| formula | symmetry | system | method | remark | result | experimental value |
|---|---|---|---|---|---|---|
| tungsten mononitride | P6₃mc | +2% uniaxial strain along [0001] | LDA | - | density of states within about 0.4 eV of the Fermi level 0.419 states/eV per atom | - |
| CuFe₅Se₆ | R-3 | on the lattice of Mn5CuSe6 | PBE | - | density of states within about 0.4 eV of the Fermi level 1.211 states/eV per atom; spin polarisation near the Fermi level -39.27 %; largest spin moment on one atom 3.048 μB | - |
| Ba₃Co₄O₁₂Sr | Pm | no spin | r2SCAN | doubtful | density of states within about 0.4 eV of the Fermi level 0.704 states/eV per atom | - |
| Ru2Co2PtSi10 | R3m | - | SCAN | - | density of states within about 0.4 eV of the Fermi level 0.333 states/eV per atom | - |
| CuO₃Zn₂ | P3m1 | - | LAK | - | density of states within about 0.4 eV of the Fermi level 0.436 states/eV per atom | - |
| Ta2NbVSi2 | P3m1 | - | PBE | - | density of states within about 0.4 eV of the Fermi level 0.558 states/eV per atom | - |
| CGe₅ | P2/m | - | LDA | - | density of states within about 0.4 eV of the Fermi level 0.122 states/eV per atom | - |
| cementite (iron carbide) | - | - | LDA | - | density of states within about 0.4 eV of the Fermi level 0.965 states/eV per atom; spin polarisation near the Fermi level -20.13 %; largest spin moment on one atom 1.995 μB | - |
| Al8BGe5 | R-3m | - | PBEsol | - | density of states within about 0.4 eV of the Fermi level 0.277 states/eV per atom | - |
| B₄ReZr | P-6m2 | on the lattice of NbReB4 | LDA | - | density of states within about 0.4 eV of the Fermi level 0.269 states/eV per atom | - |
| AgAl₂Co | P4/mmm | spins alternating (110) planes | LDA | - | density of states within about 0.4 eV of the Fermi level 0.470 states/eV per atom; largest spin moment on one atom 0.000 μB; energy relative to the ferromagnetic start 4.43 meV per Co atom | - |
| zinc-blende chromium antimonide | - | - | PBEsol | - | density of states within about 0.4 eV of the Fermi level 0.473 states/eV per atom; spin polarisation near the Fermi level 96.22 %; largest spin moment on one atom 3.132 μB; energy relative to the P63/mmc structure 623.5 meV/atom | CrSb (hexagonal, P63/mmc): ordered moment = 2.7 μB (for Cr, neutron diffraction) |
| Mo₂N₆TaW₃ | P3m1 | +1.6% biaxial strain in the (0001) plane | SCAN | - | density of states within about 0.4 eV of the Fermi level 0.500 states/eV per atom | - |
| HfNb₂O₈Ti | Cmm2 | -3% uniaxial strain along [001] | LAK | doubtful | density of states within about 0.4 eV of the Fermi level 0.487 states/eV per atom | - |
| lithium tetraiodoindate | P-3m1 | - | PBE+D3(BJ) | - | density of states within about 0.4 eV of the Fermi level 0.659 states/eV per atom | - |
| HfN₆Nb₅ | R32 | - | PBEsol | - | density of states within about 0.4 eV of the Fermi level 0.277 states/eV per atom | - |
| delta-MoN | P63mc | -3% uniaxial strain along [0001], other dimensions held | PBEsol | doubtful: the average over energy may be far from the value at the Fermi level itself, and can even change the other way | density of states within about 0.4 eV of the Fermi level 0.372 states/eV per atom | - |
| O₄TiV | Pnc2 | -3.6% biaxial strain in the (100) plane | PBEsol | - | density of states within about 0.4 eV of the Fermi level 0.426 states/eV per atom; spin polarisation near the Fermi level 90.19 %; largest spin moment on one atom 0.930 μB; energy relative to the unstrained cell 33.91 meV/atom; mean in-plane stress, positive in tension -15.53 GPa | - |
| HfSi₈Ti₂Zr | C222 | +3.6% shear strain between [100] and [001] | PBEsol | - | density of states within about 0.4 eV of the Fermi level 0.344 states/eV per atom; energy relative to the unstrained cell 6.521 meV/atom; shear stress 3.870 GPa | - |
| Hf3Ni2Si3 | Cmcm | - | PBEsol | - | density of states within about 0.4 eV of the Fermi level 0.504 states/eV per atom | - |
| S₇SeSn₅Zn₃ | P3m1 | on the lattice of Cd5Zn3S7Se | LDA | - | density of states within about 0.4 eV of the Fermi level 0.216 states/eV per atom | - |
| Pt₃ReSSe₇ | P3m1 | - | PBE | - | density of states within about 0.4 eV of the Fermi level 0.415 states/eV per atom | - |
| GaIn₅Sb₆ | C2/m | at 1 GPa | PBEsol | doubtful | density of states within about 0.4 eV of the Fermi level 0.534 states/eV per atom | - |
| Zr3TiZn8 | R3m | - | LDA | - | density of states within about 0.4 eV of the Fermi level 1.013 states/eV per atom | - |
| CHfNTi | Cm | - | r2SCAN | - | density of states within about 0.4 eV of the Fermi level 0.268 states/eV per atom | - |
| C₂SiTa | P3m1 | +0.75% uniaxial strain along [0001] | PBE | - | density of states within about 0.4 eV of the Fermi level 0.360 states/eV per atom; energy relative to the unstrained cell 0.667 meV/atom; uniaxial stress, positive in tension 2.311 GPa | - |
| HfW3O8 | C2/m | - | LAK | - | density of states within about 0.4 eV of the Fermi level 0.399 states/eV per atom | - |
| CoPd | R-3m | -2.25% biaxial strain in the (0001) plane, other dimensions held | r2SCAN | not the ground state | density of states within about 0.4 eV of the Fermi level 1.240 states/eV per atom; largest spin moment on one atom 2.039 μB | unstrained CoPd (alloy, Fm-3m): ordered moment = 2 μB (for Co, neutron diffuse scattering) |
| Ba3IrMn2O9 | R3m | -4.5% biaxial strain in the (0001) plane | RPBE | doubtful | density of states within about 0.4 eV of the Fermi level 0.310 states/eV per atom; spin polarisation near the Fermi level -31.98 % | - |
| aluminum arsenide | Cmcm | - | LDA | - | density of states within about 0.4 eV of the Fermi level 0.363 states/eV per atom | - |
| Ni5S8 | C2/m | +2% biaxial strain in the (001) plane | PBEsol | - | density of states within about 0.4 eV of the Fermi level 0.583 states/eV per atom | - |
| C₄Ge₂Pb₅Sn | P3m1 | - | PBEsol | - | density of states within about 0.4 eV of the Fermi level 0.241 states/eV per atom | - |